rSCAN run on InGaN2 (indium gallium nitride), film with its surfaces parallel to the (11-20) planes, ca. 8 Å thick, in the ordered crystal's own setting, outermost In sites occupied by Sc finished: theoretical band gap = 1.71 eV
LDA run on calcium fluoride, film with its surfaces parallel to the (111) planes, ~9 Å thick, outermost F replaced by Cl finished: theoretical band gap = 5.54 eV
LDA run on germanium dioxide in P6_3/mmc finished: theoretical band gap = 2.39 eV [observed: GeO2 (rutile, P42/mnm): optical gap 5.35 eV (direct-allowed transition)]
revPBE+D3(BJ) run on BeS2SeZn2 in Imm2 finished: theoretical band gap = 2.72 eV
PBE+D3(BJ) run on (10-10) lutetium fluoride surface in P-3m1, thickness t = 16.5 Å finished: theoretical band gap = 6.75 eV
AM05 run on Cs3LaLu2S6 in C2/m finished: theoretical band gap = 2.17 eV
optB86b-vdW run on (010) intermetallic Fe3Ni surface in Cmmm, thickness t = 5.8 Å finished: theoretical band gap = 0.00 eV
HSE06@PBE run on (0001) rhombohedral indium oxide surface, thickness t = 7.4 Å finished: theoretical band gap = 2.96 eV [observed: bulk In2O3 (corundum (α), R-3c): optical gap 3.7 eV]
HSE06 run on (100) Ge2Si surface in Pmn2_1, H-capped slab of thickness 6.0 Å finished: theoretical band gap = 2.26 eV
HSE06@PBE run on HfZrS4 (hafnium zirconium sulfide) in I-4m2 finished: theoretical band gap = 1.44 eV
PBE0@PBE run on Li3GaAl2O6 (lithium gallium aluminum oxide) in C2/m, (100) surface, thickness t = 4.3 Å finished: theoretical band gap = 4.66 eV
HSE06@PBE run on Zn2SSe in Pmc21, (010) surface, 20.5 Å film finished: theoretical band gap = 2.58 eV
HSE06@PBE run on (100) zirconium silicate surface in I-4m2, thickness t = 5.6 Å finished: theoretical band gap = 5.04 eV [observed: bulk ZrSiO4 (amorphous): band gap 6.0 eV]
PBEsol run on AlAs2Ga3N2 in Fmm2 finished: theoretical band gap = 0.00 eV
PBE run on PbFCl-type FIPb finished: theoretical band gap = 1.87 eV
PBE run on BrClK4P2Pb2 in Immm finished: theoretical band gap = 0.00 eV
PBEsol run on (110) L10 PdPt surface in P4/mmm, thickness t = 13.6 Å finished: theoretical band gap = 0.00 eV
HSE06@PBE run on MoO9TeW in Amm2 finished: theoretical band gap = 2.69 eV
r2SCAN run on S2SnTe2Zr, nanosheet finished: theoretical band gap = 0.00 eV
PBEsol run on ZrWC2 in P-6m2, (11-20) surface, 6.1 Å film finished: theoretical band gap = 0.00 eV
HSE06 run on (010) Sb2SeSn2Te4 surface in Cm, thickness t = 12.2 Å finished: theoretical band gap = 0.51 eV
r2SCAN run on Sc4In2AlGaN8 in Fmm2 finished: theoretical band gap = 1.84 eV
PBE run on InTe in R3m, sheet, 1 layer finished: theoretical band gap = 1.63 eV [observed: InTe (P63/mmc): band gap 2.1 eV (film, 1 layer, scanning tunnelling spectroscopy)]
PBEsol run on Bi2GeSeTe3 in R3m, nanosheet, 1 layer thick (remark: doubtful: the gap is so narrow that the bands may be crossed or inverted) finished: theoretical band gap = 0.10 eV